DFT results

With SOGGA, we obtain for Rb2PtSe2 [Immm] (under biaxial strain of +2.4% in the (100) plane) a lowest q = 0 optical phonon frequency ν_opt (minus sign if imaginary) of 48.76 cm⁻¹.
Calculations on Ni4In5Sn3 [P-43m] with GGA-PBEsol yield a K0 of 97 GPa.
Calculations on Zn4S2SeTe [Pm] (-1.6% uniaxial strain along [100]) with r²SCAN yield a maximum first-shell bond length around tellurium of 2.604 Å and an average Poisson strain of 0.391 %.
Calculations on HgSc2Se4 [P-42m] (on the lattice of HgGa2Se4) with HSE06 yield a theoretical band gap Eg of 1.52 eV.
Calculations on CdZn4Te5 [P3m1] (+1% biaxial strain in the (0001) plane) with PET-OMat-S (machine-learned potential) yield a mean atomic volume of 31.3 Å3/atom.
Calculations on Ga3B2Sb5 [Imm2] with r²SCAN yield a lowest q = 0 optical phonon frequency ν_opt (minus sign if imaginary) of 52.20 cm⁻¹, an average lattice thermal conductivity at room temperature of 26.50 W/mK and a mean phonon thermal conductivity κph at room temperature, excluding phonon-isotope scattering of 27.19 W/mK.
Calculations on Hf2AlC [R-3m] with HSE06 yield a density of states within about 0.2 eV of the Fermi energy of 0.203 states/eV per atom and a Fermi velocity averaged over the Fermi surface of 7.544 10⁵ m/s.
With GGA-PBEsol, we obtain for Fe6SbSi [P4/mmm] a lowest q = 0 optical phonon frequency ν_opt (minus sign if imaginary) of 127.6 cm⁻¹.
With r²SCAN, we obtain for Cd4SSe2Te [P-4m2] (remark: without LO-TO splitting) a maximum zone-center phonon frequency (no LO-TO splitting) of 248 cm⁻¹.
With HSE06, we obtain for HfWSi [Fmmm] a ΔHf of -0.42 eV per atom.
Measurements on unstrained BN (F-43m) find a thermal conductivity of 760 W/(m K) (300 K). Measurements on unstrained BN (P63/mmc) find a thermal conductivity of 390 W/(m K) (polycrystal, in the basal plane, 295 K, steady state). Measurements on unstrained BN (hexagonal (α-BN), P63/mmc) find a thermal conductivity of 2.9 W/(m K) (along c). With PET-OMat-S (machine-learned potential), we obtain for wurtzite boron nitride (under biaxial strain of -0.5% in the (11-20) plane) an average lattice thermal conductivity at room temperature of 655.0 W/mK, a κL perpendicular to c at room temperature of 672.2 W/mK, a κL,c(300 K) of 620.4 W/mK and a mean phonon thermal conductivity κph at room temperature, excluding phonon-isotope scattering of 1215 W/mK.
Calculations on IrRuPt2O8 [Immm] with GGA-PBEsol (remark: doubtful) yield a highest Γ-point phonon frequency of the simulation cell of 740.4 cm⁻¹.
Calculations on YSH [P63/mmc] (-1% biaxial strain in the (11-20) plane) with HSE06 (remark: without LO-TO splitting) yield a maximum zone-center phonon frequency (no LO-TO splitting) of 1241 cm⁻¹.
With MACE-MPA-0 (machine-learned potential), we obtain for cubic spinel cadmium indate (remark: without LO-TO splitting) a maximum zone-center phonon frequency (no LO-TO splitting) of 571 cm⁻¹.
Calculations on AgBSe2 [I-42d] with GGA-PBEsol (remark: doubtful: the cell is unstable against strain in DFT) yield an elastic stiffness constant C11 of 125.7 GPa, an elastic stiffness constant C12 of 75.13 GPa, an elastic stiffness constant C13 of 71.71 GPa, an elastic stiffness constant C33 of 90.27 GPa and an elastic stiffness constant C44 of -21.30 GPa.
With OFR2, we obtain for CsBrF2 [R-3m] a mean atomic volume of 22.5 Å3/atom.
With PET-OMat-S (machine-learned potential), we obtain for CrAs2 (chromium diarsenide) [P63/mmc] a ΔHf of -0.01 eV per atom.
With DD-RSH-CAM, we obtain for CB4Cl6O [R3m] (P = 1.5 GPa) a theoretical lowest direct band-gap energy E_dir of 7.170 eV.
With GGA-PBEsol, we obtain for Co3GeAl2 [P4/mmm] a lowest q = 0 optical phonon frequency ν_opt (minus sign if imaginary) of 125.1 cm⁻¹.
With GGA-PBEsol, we obtain for Zr6CdGa [Pm-3] a ΔHf of -0.24 eV per atom.
With r2SCAN+rVV10+SOC, we obtain for PtCu2 [P-3m1] a density of states within about 0.2 eV of the Fermi energy of 0.343 states/eV per atom and a Fermi velocity averaged over the Fermi surface of 8.211 10⁵ m/s.
Calculations on AuGaSeS [C2] with RS-DDH yield a theoretical band gap Eg of 2.58 eV.
With r²SCAN, we obtain for ordered In0.25Ga0.75As0.25Sb0.75 [P3m1] a ΔHf of -0.22 eV per atom.
With HSE06, we obtain for Sr2CaS3 [P-3m1] a mean atomic volume of 26.0 Å3/atom.